First-principles data

Q: What does DFT (PBE) give for Mo1 Sb2 W1 (P$\bar{6}$m2) (-0.8% biaxial strain in the (10-10) plane)?
A: The volume is 19.9 Å³ per atom.

Task: estimate the B3PW91 result for SiGe (Imm2).
Answer: calculated smallest direct gap 1.187 eV

Experimentally, Ag1 Na1 O1 (I-4m2) has a volume of 17.37 Å³/atom (diffraction).
Q: What does DFT (PBEsol) give for Ag1 Na1 O1 (F$\bar{4}$3m)?
A: The volume is 14.6 Å³ per atom.

Q: What does SevenNet-l3i5 (machine-learned potential) give for La5 O9 Sc1 (P3m1)?
A: The volume is 15.8 Å³ per atom.

Q: What does DFT (LDA) give for S5 Se3 W4 (Pm) (Pm order with 55% unlike pairs) (remark: doubtful: it includes the strain energy of another functional's geometry)?
A: The formation energy is -0.87 eV per atom.

Q: What does DFT (PBEsol) give for Al5 Ga1 Sb6 (Pm)?
A: The density is 4.428 g/cm³, the mean distance to the nearest neighbour is 2.663 Å, the lattice constant a is 7.540 Å, the lattice constant b is 4.361 Å, the lattice constant c is 10.67 Å and the β of the conventional cell is 90.06 °.

Q: What does DFT (PBEsol) give for Co1 Cu3 (R$\bar{3}$m)?
A: The lattice constant a is 2.489 Å, the lattice constant c is 24.78 Å, the density is 9.353 g/cm³, the mean distance to the nearest neighbour is 2.489 Å, the shortest distance from Cu to its first shell of neighbours is 2.489 Å and the longest distance from Cu to its first shell of neighbours is 2.527 Å.

Task: estimate the DFT (PBEsol) result for Sr2ScTaO6 (C2/c).
Answer: formation energy -3.29 eV per atom

Task: estimate the PBE+D3(BJ) result for Ga3 In1 O6 (Cm) (+4.5% biaxial strain in the (001) plane).
Answer: energy relative to the unstrained cell 37.70 meV/atom and mean in-plane stress, positive in tension 10.85 GPa

Q: What does DFT (PBEsol) give for Ge2 Si5 Sn3 (Cm)?
A: The lattice constant a is 21.41 Å, the lattice constant b is 4.078 Å, the lattice constant c is 5.755 Å, the density is 4.400 g/cm³, the mean distance to the nearest neighbour is 2.449 Å and the β of the conventional cell is 105.4 °.

Task: estimate the MACE-MPA-0 (machine-learned potential) result for As1 P3 Rh6 Sc1 (P$\bar{6}$).
Answer: formation energy -0.84 eV per atom

Q: What does PBE+U give for SrVGe3O9 (P-6c2)?
A: The largest spin moment on one atom is 1.010 μB.

Q: What does DFT (r2SCAN) give for Cr2 Ti1 (P6$_{3}$/mmc) (on the lattice of HfCr2)?
A: The mean distance to the nearest neighbour is 2.608 Å and the mean distance from the Ti site to its 16 nearest neighbours is 2.956 Å.

Task: estimate the DFT (PBEsol) result for Al1 Bi2 Fe1 O6 (R3) (+2% biaxial strain in the (0001) plane, other dimensions held) (remark: not the ground state).
Answer: net magnetic moment 0.50 μB per atom

As measured, Fe4 N1 (γ' face-centred cubic, Pm-3m) has a formation enthalpy of -2.6 kcal/mol, or -0.0225 eV/atom.
Q: What does DFT (PBEsol) give for Fe4 N1 (Pm$\bar{3}$m) (spins ferromagnetic)?
A: The formation energy is -0.10 eV per atom.

Task: estimate the DFT (PBEsol) result for Al3 O6 Sc1 (R3).
Answer: mean electron effective mass 2.44 electron masses

Task: estimate the DFT (PBE) result for InGaAl2Sb4 (Pm).
Answer: density 4.756 g/cm³, mean distance to the nearest neighbour 2.715 Å, lattice constant a 7.745 Å, lattice constant b 4.477 Å, lattice constant c 7.750 Å and β of the conventional cell 109.5 °

Q: What does HSE06@PBE give for As1 Au1 K2 (Cmcm) (+2% biaxial strain in the (001) plane, other dimensions held)?
A: The calculated smallest direct gap is 1.617 eV.

Q: What does DFT (PBE) give for Pb4 S3 Se1 (R$\bar{3}$m) (remark: without LO-TO splitting)?
A: The highest zone-center phonon frequency is 222 cm⁻¹.

Task: estimate the DFT (PBE) result for K1 Na2 S3 (Amm2) (+1.5% uniaxial strain along [100]).
Answer: longest distance from S to its first shell of neighbours 2.153 Å and mean transverse strain -0.322 %

Task: estimate the PET-OMat-S (machine-learned potential) result for Ni2GeSi (Pmm2) (+1% biaxial strain in the (001) plane).
Answer: volume 12.6 Å³ per atom

Task: estimate the MACE-MPA-0 (machine-learned potential) result for Cs2CdSnBr5Cl (Amm2) (remark: without LO-TO splitting).
Answer: highest zone-center phonon frequency 194 cm⁻¹

Q: What does AM05 give for C2 Ge2 Si3 Sn1 (Cmm2)?
A: The calculated band gap is 0.00 eV.

Task: estimate the DFT (r2SCAN) result for Al2 Ga1 In1 O6 (R3).
Answer: calculated band gap 3.99 eV